First-principles data

[GAM] Sc4Se5Te (space group C2): volume = 26.5 A^3/atom
[r2SCAN] Cu3O12Si4Sr (space group Im-3): volume = 8.6 A^3/atom
[HSE06+D3] C3H20N4Te10 (space group Fmm2): volume = 19.5 A^3/atom
[CHGNet 0.3.0 (machine-learned potential)] Ir7Nb5 (space group Pmm2), -2.4% uniaxial strain along [010] (remark: doubtful: it relaxed to a cell whose proportions differ from the given one's by over 8%): volume = 16.2 A^3/atom
[PET-OMat-S (machine-learned potential)] Al2Co (space group I4/mmm): volume = 12.9 A^3/atom
[r2SCAN] Ti6MoCu (space group Pmmm): volume = 16.1 A^3/atom
[rev-vdW-DF2] Al5H9 (space group I4mm): volume = 17.9 A^3/atom
[HSE06+D3] SSeSi (space group Pbcm), Pbcm order with 67% unlike pairs: volume = 28.1 A^3/atom
[r2SCAN] AlCrGa2Rh4 (space group P4/mmm), at 12 GPa: volume = 12.8 A^3/atom
[r2SCAN] GeTi (space group Cmmm): volume = 16.0 A^3/atom
[r2SCAN] Ag3NbO4 (space group I-42m): volume = 16.3 A^3/atom
[PET-MAD-S 1.6 (machine-learned potential)] Al3Ga2Hg3Pd (space group P-62m): volume = 18.8 A^3/atom
[r2SCAN] B2 AlIr (space group Pm-3m), -0.75% biaxial strain in the (111) plane: volume = 13.3 A^3/atom
[PET-OMat-S (machine-learned potential)] TiZrNbN2 (space group R3m): volume = 12.9 A^3/atom
[Stillinger-Weber (force field)] Hg5S3Se2 (space group Cm): volume = 26.3 A^3/atom
[PBEsol] rock-salt HgO, started as I4/mmm: volume = 14.2 A^3/atom [experimental value: HgO (Imm2): volume 16.13 Å³/atom (diffraction)]
[r2SCAN] Ni2Pt3 (space group P-1), spins ferromagnetic: volume = 13.7 A^3/atom
[PBEsol] AlFeLa2O6 (space group C2/m), +2% biaxial strain in the (001) plane: volume = 11.7 A^3/atom
[PBEsol] Al3Cd2MgSc6 (space group C2/m): volume = 20.2 A^3/atom
[PBEsol] Ta (space group Pm-3n): volume = 18.2 A^3/atom [experimental value: Ta (P-421m): volume 18.34 Å³/atom (diffraction)]
[PBEsol] LiPt3Sb4Sr2 (space group P-4m2): volume = 23.1 A^3/atom
[PBEsol] MgPd5Zn2 (space group I4/mmm): volume = 14.3 A^3/atom
[r2SCAN] Hg2S2SeZn (space group C2) (remark: doubtful: it relaxed to a cell whose proportions differ from the given one's by over 8%): volume = 23.9 A^3/atom
[HSEsol] Ta6AlGaP (space group P-6): volume = 16.3 A^3/atom
[PBEsol] Al3Hf4Ti (space group Fmmm), +3% biaxial strain in the (001) plane: volume = 19.1 A^3/atom
[PBEsol] Mn3Nb2Pd (space group P63/mmc): volume = 13.4 A^3/atom
[r2SCAN] Cd4SnTe5 (space group I4/mmm): volume = 28.9 A^3/atom
[PBEsol] CoIr2RuSi2 (space group P3m1): volume = 12.7 A^3/atom
[rev-vdW-DF2] Hf2NbS8Zr (space group P3m1), -0.8% uniaxial strain along [1-100]: volume = 21.3 A^3/atom
[rSCAN] BrF2Na (space group R-3m): volume = 18.0 A^3/atom
[PBEsol] Cd3PbS2Se2 (space group P1), Cm order with 54% unlike pairs: volume = 26.8 A^3/atom
[r2SCAN+D3(BJ)] C2H6N10O2 (space group P-1), at 4.5 GPa: volume = 7.6 A^3/atom [experimental value: C2H6N10O2 (P-1) at ambient pressure: volume 8.73 Å³/atom (153 K, diffraction)]